crystal, space group, lab value, method, volume [Å³/atom]
orthorhombic Ba2CaSb2, #62, -, r²SCAN+rVV10, 38
In2Sn2Te3, R-3m, -, r²SCAN+rVV10, 32
rhombohedral Mg5Pd5Sb, #160, -, r²SCAN+rVV10, 17
BaPo, Fm-3m, -, HSE06 hybrid DFT, 46
ScNb5C6, P4/mmm, -, r2SCAN meta-GGA, 11
Fe2Rh3Al, P-3m1, -, r2SCAN meta-GGA, 13
Y2Cu3Zn8Al6, R-3m, -, DFT (PBEsol), 15
Nb3W, Cmme, -, r2SCAN meta-GGA, 17
monoclinic tin tungstate, #15, SnWO4 (Pnna): volume = 13.65 Å³/atom (diffraction), r²SCAN+rVV10, 14
hexagonal CuPS, #169, -, r²SCAN+rVV10, 17
rhombohedral SrCaCuSi, #160, -, r²SCAN+rVV10, 29
orthorhombic BaAu2SiTe4, #23, -, r²SCANh, 34
rhombohedral ZnAlBiTe, #160, -, r²SCAN+rVV10, 30
Zr4S5, C2/m, -, r2SCAN meta-GGA, 20
NiRh2Be6, P-3m1, -, r2SCAN meta-GGA, 9
rhombohedral CaNiOs3Sb12, #148, -, r2SCAN meta-GGA, 24
rhombohedral Sr2Pr2As3Br, #166, -, r²SCAN+rVV10, 30
Lu3Au3Bi2Sb2, I213, -, r²SCAN+rVV10, 24
Rb2BeSnTe4, Fddd, -, r²SCAN+rVV10, 38
tetragonal ZrCr2, #141, ZrCr2 (Fd-3m): volume = 15.65 Å³/atom (diffraction), r2SCAN meta-GGA, 17
orthorhombic AgGe2P3, #36, -, HSE06+D3, 20
orthorhombic Ag3SF2, #71, -, r2SCAN meta-GGA, 16
Gd2TiO5, Pnma, -, r2SCAN meta-GGA, 14
rhombohedral HfGeSe3, #160, -, r²SCAN+D4, 26